At the r²SCAN level, BeLiH3 [P-1, no. 2] (metal: Li) shows a reduction potential vs. Li of 0.98 V, a gravimetric lithium storage capacity in the initial reduction step of 706 mAh/g, an oxidation potential vs. Li metal of 1.12 V and a Li capacity of the first oxidation step of 1412 mAh/g. According to HSE06, InKP2 [C222_1, no. 20] has a calculated bandgap energy of 1.70 eV. According to GGA-PBE, Al2CoMg [P4_2/mnm, no. 136] has a magnetization M of 0.00 μB per atom. At the r²SCAN level, Sn2InLa2 [Immm, no. 71] shows a ρ_calc of 6.88 g/cm3, a cohesive energy per atom of 4.11 eV per atom and a DOS at the Fermi level of 0.504 per eV per atom. At the r²SCAN level, Fe6MgP4 [P-6m2, no. 187] shows a ρ_calc of 6.02 g/cm3, a cohesive energy per atom of 4.30 eV per atom and a DOS at the Fermi level of 0.467 per eV per atom. According to r²SCAN, BiKClF6 [Cm, no. 8] has a cell volume per atom of 21.3 A^3/atom. According to r²SCAN, MgCm2TiO6 [R-3, no. 148] has an enthalpy of formation of -3.40 eV per atom. At the r²SCAN level, Au4MgRb [Cmmm, no. 65] shows a ρ_calc of 11.04 g/cm3, an energy above the convex hull of competing phases of 50 meV per atom and a DOS at the Fermi level of 0.29 per eV per atom. At the r²SCAN level, RhLaGe [Pnma, no. 62] shows a compression modulus of 100 GPa. At the r2SCAN+rVV10 level, KRe3O2N4 [Cm] shows a cell volume per atom of 14.0 A^3/atom. According to optB86b-vdW, BiTeBr [P3m1, no. 156] has a ρ_calc of 6.61 g/cm3 and an energy above the convex hull of competing phases of -39 meV per atom. When it is measured, the density is 6.65 g/cm³. According to r2SCAN+rVV10, FeLiF4 [I4_1md, no. 109] has a calculated bandgap energy of 2.72 eV. According to GGA-PBE, SrIr2As2 [I4/mmm] has a modulus of elasticity in shear of 27 GPa and a tensile modulus of 73 GPa. At the r²SCAN level, LiCuSi [Immm] shows a magnetization M of 0.00 μB per atom. At the r²SCAN level, V2MnYO6 [Pmc2_1, no. 26] shows an enthalpy of formation of -2.84 eV per atom. According to r²SCAN, Pd2NiLi [Cmmm, no. 65] has a largest atom-resolved magnetic moment of 0.84 Bohr magnetons, a μ_0M_s of 0.25 T, an absolute value of the spin polarization at EF of 56 % and an E(lowest non-FM order) − E(FM) of 32.7 meV per magnetic atom. At the r²SCAN level, AuYbAs [P6_3/mmc, no. 194] shows an enthalpy of formation of -0.97 eV per atom. According to r2SCAN+U, CrCuF6 [R-3, no. 148] has a cell volume per atom of 11.1 A^3/atom. At the r²SCAN level, Cu7Bi2S7 [P3m1, no. 156] shows a magnetization M of 0.00 μB per atom. According to r2SCAN+U, Ti2CoNiO6 [R3, no. 146] has a ρ_calc of 5.03 g/cm3 and an energy above the convex hull of competing phases of 15 meV per atom. At the r²SCAN level, Ni5Ce [P6/mmm, no. 191] shows a cell volume per atom of 13.4 A^3/atom. As measured, Ni5Ce (P6/mmm) has a volume of 13.62 Å³/atom (diffraction). At the r2SCAN+U level, Rb2CoPdF6 [P4/mmm] shows a cell volume per atom of 15.0 A^3/atom. At the r²SCAN level, Ga2Nb [Cmcm, no. 63] shows an enthalpy of formation of -0.35 eV per atom. According to HSE06, TaHfInO6 [P312, no. 149] has a magnetization M of 0.00 μB per atom. At the r²SCAN level, MnYbB4 [P4/mmm, no. 123] shows a ρ_calc of 7.16 g/cm3, an energy above the convex hull of competing phases of 189 meV per atom, a cohesive energy per atom of 5.43 eV per atom and a DOS at the Fermi level of 0.38 per eV per atom. At the r²SCAN level, Al2YLuO6 [Pmc2_1, no. 26] shows a cell volume per atom of 10.1 A^3/atom. At the r²SCAN level, Be2CaTeO6 [R-3, no. 148] shows an electronic contribution to the dielectric constant from r2SCAN of 3.19. At the HSE06 level, CaLi2SiO4 [I-42m, no. 121] shows a magnetization M of 0.00 μB per atom. At the r²SCAN level, ullmannite-type IrSbSe [P2_13, no. 198] shows a ρ_calc of 10.80 g/cm3 and a cohesive energy per atom of 4.61 eV per atom. Measurements on it find a density of 11.04 g/cm³ (pyrite type, 298 K, ordered, X-ray density). According to GGA-PBE, Ir3ScB2 [P6/mmm, no. 191] has a cell volume per atom of 13.1 A^3/atom. According to r²SCAN, Li2CuC3N3 [Cm, no. 8] has a ρ_calc of 2.21 g/cm3, an energy above the convex hull of competing phases of 299 meV per atom and a cohesive energy per atom of 5.05 eV per atom. At the r2SCAN+U level, Na3Fe6O10 [Cm] shows an enthalpy of formation of -1.67 eV per atom.